Calculated properties

Within r²SCAN+U, O3-NaVO2 is found to have a volume of 10.4 Å³/atom.
YAuIn2 in I4/mmm was studied in r2SCAN meta-GGA, where its volume equals 23.0 Å³/atom.
V3Ni7 in C2/m was studied in r2SCAN meta-GGA, where its volume equals 11.0 Å³/atom.
Within r2SCAN meta-GGA, Ti5ON4 in Immm is found to have a volume of 9.5 Å³/atom.
Sr5Sn3 in I4/mcm was studied in DFT (PBEsol), where its volume equals 36.5 Å³/atom. Measurements on it find a volume of 36.60 Å³/atom (diffraction).
Within r²SCAN+rVV10, Cs2HgTe2 in I4/mmm is found to have a volume of 54.7 Å³/atom.
FeCo4Al5 in P4/mmm was studied in r2SCAN meta-GGA, where its volume equals 11.6 Å³/atom.
Sn5S4Cl2 in Pma2 was studied in r²SCAN+rVV10, where its volume equals 28.9 Å³/atom.
Within rev-vdW-DF2, Nb3S2 in I4/mmm is found to have a volume of 17.1 Å³/atom.
SnNbO4 in Cm was studied in r2SCAN meta-GGA, where its volume equals 13.2 Å³/atom.
Within r2SCAN meta-GGA, CaPd2Au3 in P6/mmm is found to have a volume of 19.5 Å³/atom.
Within r2SCAN meta-GGA, Tc2Co in Cmcm is found to have a volume of 13.1 Å³/atom.
Within r²SCAN+rVV10, Sb2P3Te9 in P21/c is found to have a volume of 32.4 Å³/atom.
Within r2SCAN meta-GGA, Hf2N in P4_2/mnm is found to have a volume of 15.4 Å³/atom.
Nb8Fe in Fmmm was studied in r2SCAN meta-GGA, where its volume equals 17.1 Å³/atom.
Ag2BiCuSe4 in I-4 was studied in r²SCAN+rVV10, where its volume equals 26.1 Å³/atom.